optB88-vdW predicts that intermetallic Co2Fe3 (space group C2/m, no. 12) ((001) in-plane biaxial strain of -2.4%) has a net spin moment of 2.20 Bohr magnetons per atom.

Measurements on unstrained CaO (Fm-3m) find a volume of 13.97 Å³/atom (293 K, diffraction). GGA-PBEsol gives CaO (calcium oxide) (space group P63/mmc, no. 194) ((0001) in-plane biaxial strain of +1.5%) a volume per atom of 13.9 Å³ per atom.

r²SCAN predicts that La2PdTe (lanthanum palladium telluride) (space group R-3m, no. 166) has a density of states within about 0.2 eV of the Fermi energy of 0.604 states/eV per atom and a Fermi-surface average of v_F of 2.721 10⁵ m/s.

HSE predicts that 2H delafossite AgAlO2 (remark: doubtful: it includes the strain energy of another functional's geometry) has a relative energy E_rel (reference: R-3m structure) of 0.27 meV/atom.